Simulation summary

crystal & space group & case & theory & remark & result & lab value \\
\hline
Er2Ni4GaSi3 & P4mm & - & GGA-PBE & - & lattice constant a 3.964 Å; lattice constant c 9.624 Å & - \\
B1 zirconium(IV) carbide & - & +1.5% uniaxial strain along [001] & r²SCAN & - & density of states within about 0.2 eV of the Fermi level 0.134 states/eV per atom & - \\
NbWV2O8 & Cmm2, #35 & +1.2% biaxial strain in the (100) plane & GGA-PBEsol & - & net moment 0.2 μB per atom & - \\
willemite-II trisilicon tetranitride & - & +0.8% uniaxial strain along [001] & GFN1-xTB (tight binding) & doubtful & hole mass (harmonic mean over directions) 2.421 m_e & - \\
Pt2Ge & Pnma & on the lattice of Co2Ge & LDA (VWN) & - & density of states within about 0.4 eV of the Fermi level 0.311 states/eV per atom & - \\
wurtzite gallium mononitride & - & -1% biaxial strain in the (0001) plane & GGA-PBE & - & energy relative to the unstrained cell 2.949 meV/atom; mean in-plane stress, positive in tension -4.069 GPa & - \\
Sn3N4 (tritin tetranitride) & I-43d, #220 & at 20 GPa & mBJ & - & theoretical smallest direct gap 2.402 eV & Sn3N4 (Fd-3m) at ambient pressure: band gap 1.6 eV (powder, soft X-ray absorption and emission spectroscopy) \\
MgTiO3 (magnesium titanium trioxide) & R3m, #160 & - & GGA-PBE & - & density 3.308 g/cm³; mean distance to the nearest neighbour 1.875 Å; lattice constant a 5.435 Å; lattice constant c 7.074 Å; mean distance from the Mg site to its 12 nearest neighbours 2.724 Å & MgTiO3 (R-3): density 3.91 g/cm³ (single crystal, synthetic crystals, specific gravity) \\
B2NSb & R3m, #160 & - & GGA-PBEsol & - & density of states within about 0.2 eV of the Fermi level 0.210 states/eV per atom; mean Fermi velocity 4.823 10⁵ m/s & - \\
ordered Zr0.5Hf0.5O2 & P-4m2, #115 & +1% biaxial strain in the (001) plane & GGA-PBE & - & lattice constant a 3.641 Å; lattice constant c 5.234 Å; density 7.984 g/cm³; mean distance to the nearest neighbour 2.081 Å; shortest distance from Hf to its first shell of neighbours 2.076 Å; longest distance from Hf to its first shell of neighbours 2.076 Å & - \\
alpha-Sn & Fd-3m & - & GGA-PBEsol & - & density of states within about 0.2 eV of the Fermi level 0.048 states/eV per atom & - \\
Ti5NiGe3Si3 & Imm2, #44 & - & SevenNet-l3i5 (machine-learned potential) & doubtful: it relaxed to a cell whose proportions differ from the given one's by over 8% & energy of formation -0.5 eV per atom & - \\
WMo3Se8 & Pmm2 & -1.5% biaxial strain in the (010) plane & GFN1-xTB (tight binding) & doubtful: it relaxed to a cell whose proportions differ from the given one's by over 8% & hole mass (harmonic mean over directions) 1.132 m_e; energy relative to the unstrained cell 4.868 meV/atom; mean in-plane stress, positive in tension -2.645 GPa & - \\
Li2AgSn2 & I4_1/amd, #141 & - & GGA-PBEsol & - & volume 21 Å³ per atom & - \\
TaWMo & P3m1, #156 & - & PET-OMat-S (machine-learned potential) & - & energy of formation 0.3 eV per atom & - \\
ordered InTe0.5S0.5 & R-3m, #166 & at 1.5 GPa & PBEsol+D3(BJ) & - & theoretical band gap 0.0 eV & - \\
Gd3La3Ga2O10 & Fmm2 & - & HSE & - & largest spin moment on one atom 6.859 μB & - \\
InAl2P3 & P3m1, #156 & - & rVV10 & doubtful & density of states within about 0.2 eV of the Fermi level 0.351 states/eV per atom & - \\
Ba2MgB6O12 & R-3 & - & GGA-PBE & - & lattice constant a 7.151 Å; lattice constant c 17.07 Å; density 3.663 g/cm³; mean distance to the nearest neighbour 1.531 Å & a = 7.094, c = 16.721 Å (293 K, diffraction) \\
ZrSi2C3 & P3m1, #156 & - & DFT-LDA & doubtful: it includes the strain energy of another functional's geometry & energy of formation -0.1 eV per atom & - \\
Cu3NbSe3S & R3m, #160 & +2% biaxial strain in the (11-20) plane & r²SCAN & - & volume 23 Å³ per atom & - \\
ordered Ge1.5Si0.5C & P3m1, #156 & - & rev-vdW-DF2 & - & density of states within about 0.2 eV of the Fermi level 0.297 states/eV per atom & - \\
Cu3Au-type PdCu3 & - & +2% biaxial strain in the (001) plane & DFT-LDA & - & volume 12 Å³ per atom & unstrained PdCu3 (Pm-3m): volume 12.56 Å³/atom (diffraction) \\
CoRhAl2 & P4/mmm, #123 & on the lattice of CoNiAl2 & GGA-PBE & - & mean distance to the nearest neighbour 2.473 Å; mean distance from the Rh site to its 8 nearest neighbours 2.541 Å & - \\